1. Ba₃HfZr₂O₉ (barium hafnium zirconium oxide) in P4/mmm, under 3 GPa: DFT-PBE calculated energy gap 3.22 eV
2. Tl₃SbS₃ in R3m: hybrid DFT (HSE06) calculated energy gap 1.65 eV [expt.: band gap = 1.48 eV (direct)]
3. KSrCO₃F in P6̄m2, uniaxial strain ε = +1.5% along [0001]: PBE+D3(BJ)-ATM V/N 16.4 Å3/atom [expt.: unstrained KSrCO3F (P-6m2): volume = 16.07 Å³/atom (293 K, diffraction)]
4. Bi₂Te₂Se in R3̄m, ε_biax = -4.5% in the (0001) plane: PBE+D3(BJ) minimum optical phonon frequency ω_min at the Γ point (imaginary modes negative) 39.83 cm⁻¹
5. RuNi intermetallic in P3m1: DFT-PBE E_f 0.14 eV/atom
6. CuAu-type InGaP₂, ε_biax = +2% in the (001) plane: PET-OMat-S (machine-learned potential) V/N 24.0 Å3/atom
7. WMoS₂Se₂ in Pm, ε_biax = -0.5% in the (001) plane: DFT (r2SCAN) hole effective mass (harmonic mean over directions) 0.806 m0
8. W4MoN5 in P-6m2, +1% uniaxial strain along [0001], other dimensions held: optB88-vdW electronic density of states near the Fermi level (within about 0.2 eV) 0.548 states/eV per atom